DFT results

Calculations on PbZnTe2 [No. 160] (+2% biaxial strain parallel to (0001)) with PET-OMat-S+D3(BJ) (machine-learned potential) yield an atomic volume of 34.4 Å3/atom. With LAK, we obtain for Ta2W3C2N3 [P3m1] (remark: doubtful: it includes the strain energy of another functional's geometry) an E_f of -0.52 eV/atom. Calculations on SmSF [P4/nmm] (at 8 GPa) with hybrid DFT (HSE06) (remark: doubtful) yield a theoretical band-gap energy of 1.07 eV. Experiment gives SmSF (P4/nmm) at ambient pressure a band gap of 2.53 eV (optical absorption edge). Calculations on Cd2Hg3Te5 [I-4m2] with DFT (r2SCAN) (remark: doubtful: so small a gap may close between the k-points) yield a theoretical band-gap energy of 0.10 eV. Calculations on β-WB [Cmcm] (+0.8% uniaxial strain along [010]) with HISS+SOC yield an atomic volume of 10.2 Å3/atom. Experimentally, unstrained WB (I41/amd) has a volume of 10.27 Å³/atom (diffraction). Calculations on ZrVSi2O7 [No. 5] (ferromagnetic (110) planes stacked antiferromagnetically) with DFT (r2SCAN) yield a largest local spin magnetic moment μ_spin of 2.625 μB and a relative energy vs. FM start of -0.46 meV per V atom. Calculations on NaLiTa2S4 [P-3m1] with DFT-PBEsol yield a Debye temperature ΘD from the average sound velocity of 391.6 K. Calculations on Zr2Co2Ag [No. 127] with DFT (r2SCAN) yield a B0 of 146 GPa. With r2SCAN+rVV10, we obtain for ordered Ge0.875Si0.125C [No. 160] an atomic volume of 12.3 Å3/atom. Calculations on TiAgGa [No. 194] (+1.5% biaxial strain parallel to (0001)) with hybrid DFT (HSE06) yield an electronic density of states near the Fermi level (within about 0.2 eV) of 0.579 states/eV per atom. With SCAN, we obtain for Ga2Al10AsP7Sb4 [Cm] (remark: doubtful: it includes the strain energy of another functional's geometry) an E_f of -0.42 eV/atom. Calculations on Rh3Te2 [No. 155] with hybrid DFT (HSE06) yield an electronic density of states near the Fermi level (within about 0.2 eV) of 0.438 states/eV per atom.